First-principles data

With DFT-PBEsol, we obtain for monoclinic LaNaP4Zn4 (P2/m) a harmonic average of the effective mass of holes over crystal directions of 0.281 m_e.

With PET-MAD-S 1.6 (machine-learned potential), we obtain for a 2D sheet of rhombohedral BiSbTe3 (R3m) (number of layers: 1) (remark: doubtful: it includes the strain energy of another functional's geometry) a formation energy of -0.19 eV atom⁻¹.

With RPBE, we obtain for the point defect Va_O (q = 0) in hexagonal AuO2Y (P6_3/mmc) (-1.5% biaxial (0001) strain, 32-atom supercell, elemental reference states) (remark: doubtful: it includes the strain energy of another functional's geometry) a ΔEf of 3.08 eV.

Calculations on the (110) surface of MgO (Fm-3m) (10.5 Å film) with PBE+D3(BJ) yield an EA of 2.64 eV. Experiment gives MgO (Fm-3m) an electron affinity of 1.2 eV.

Calculations on triclinic Al2GaInP4 (P1) with DFT-r2SCAN yield a calculated energy band gap of 1.63 eV.

Calculations on the point defect O_C in hexagonal C2CrSc (P6_3/mmc) (sublattice concentration 1/16) with DFT-PBEsol yield a substitution energy of -3.01 eV.

With HSE06@PBE, we obtain for cubic CdO8Rh4Zn (F-43m) a calculated energy band gap of 2.36 eV.

Calculations on orthorhombic Mg2SeTe (Pmn2_1) with HSEsol yield a calculated energy band gap of 2.73 eV.

Calculations on NiAs-type CrSb with DFT-PBE yield a formation energy of 0.10 eV atom⁻¹. Experiment gives CrSb (P63/mmc) a formation enthalpy of -5.999 kJ/mol (powder, 298 K, high-temperature direct synthesis calorimetry).

With HSE06@PBE, we obtain for the (11-20) surface of GaBP2 (P3m1) (3.5 Å film) a calculated energy band gap of 1.97 eV.

Calculations on orthorhombic B4CoFe3Ni4 (Amm2) with LAK (remark: doubtful: it includes the strain energy of another functional's geometry) yield an enthalpy of mixing ΔH_mix from the Fmmm end members FeNiB and CoNiB of -15.98 meV atom⁻¹.

With DFT-r2SCAN, we obtain for Sn4S7O (P1) a calculated energy band gap of 0.00 eV.

Calculations on theta-Al2O3(100) (5.8 Å thick layer) with DFT (LDA) yield an EA of 3.17 eV. When Al2O3 (phase not stated) is measured, the electron affinity is 1.92 eV.

Calculations on I substituting for Se in Cu3SbSe4 (I-42m) (1 in 16) with DFT-PBE yield a substitution energy of 0.30 eV.

With HSE06@PBE, we obtain for a (11-20) film of GaAl2Sb3 (about 9 Å thick ({110} on the underlying cubic axes), with Bi for the outermost Sb) an EA of 3.59 eV.

With revPBE+D3(BJ), we obtain for a 2D sheet of trigonal Cl3I3Sb2 (P31m) (2 monolayers) (remark: doubtful) an EA of 4.79 eV.

Calculations on hexagonal CTi(0001) (P6_3/mmc) (12.9 Å thick layer) with rVV10 (remark: doubtful: it includes the strain energy of another functional's geometry) yield a specific surface energy of 1.93 J/m². In experiments on CTi (Fm-3m), the mean surface energy is 1.19 J/m² (face).

With vdW-DF-cx, we obtain for the point defect Mn_Li in tetragonal HLiO (P4/nmm) (sublattice concentration 1/16) a net spin magnetisation per cell of 4 μ_B and a maximum site-projected spin moment of 3.901 μ_B.

With DFT-PBE, we obtain for cubic Ge3Hf4O16Si (P-43m) (remark: doubtful) a harmonic average of the effective mass of holes over crystal directions of 2.829 m_e.

Calculations on a 2D sheet of GeSb6Se6Sn2Te6 with DFT-PBE (remark: doubtful) yield a harmonic average of the effective mass of holes over crystal directions of 0.506 m_e.

Calculations on the point defect Va_La (q = 0) in tetragonal Ge3IrLa (I4mm) (cell size N_atoms = 25) with DFT-PBE yield an average outward displacement of the defect's nearest neighbors of -0.038 Å and a largest displacement of a host atom of 0.110 Å.

With DFT-PBEsol, we obtain for the point defect Fe_Cu in tetragonal Al7CuLa2 (P4mm) (sublattice concentration 1/4) a DOS within ~0.4 eV of EF of 0.386 states/eV per atom.

With DFT-PBE, we obtain for orthorhombic Ca2GaSn(010) (Amm2) (6.8 Å thick layer) an electron work function of 3.36 eV.

Calculations on the (10-10) surface of Mg2Sn (P-62m) (14.6 Å film) with DFT (LDA) yield a specific surface energy of 0.65 J/m².

With DFT-r2SCAN, we obtain for monoclinic Be2CdTe4Zn (Cm) a formation energy of -0.48 eV atom⁻¹.

With HSE06@PBE, we obtain for a 2D sheet of CdI2-type HfSe2 (number of layers: 1) a calculated energy band gap of 1.30 eV. In the lab, bulk HfSe2 (1T octahedral layered, P-3m1) shows a band gap of 1.13 eV.

With GW (G0W0@PBE), we obtain for high-pressure rhombohedral ClKO3 a calculated energy band gap of 8.52 eV. In experiments on ClKO3 (P21/m), the band gap is 8.0 eV (reflection and photoemission yield spectra).

With DFT-r2SCAN, we obtain for the point defect Mg_Zn (q = 0) (site 1 of 2) in orthorhombic MgO4Zn3 (Amm2) (cell size N_atoms = 32) an average outward displacement of the defect's nearest neighbors of -0.017 Å and a largest displacement of a host atom of 0.018 Å.

With DFT-PBEsol, we obtain for the (11-20) surface of MgZnO2 (R3m) (6.5 Å film) an EA of 3.27 eV.

Calculations on a 2D sheet of Hg2SSb2Se5 with GLLB-SC yield an electron effective mass m* of 0.22 m_e.

With DFT-r2SCAN, we obtain for rhombohedral C2TaV(10-10) (R-3m) (5.3 Å thick layer) a DOS within ~0.2 eV of EF of 0.369 states/eV per atom.

With vdW-DF2, we obtain for orthorhombic Bi2Se3(001) (22.9 Å thick layer) a calculated energy band gap of 1.02 eV. Experimentally, bulk Bi2Se3 (tetradymite, R-3m) has a band gap of 0.27 eV (298 K).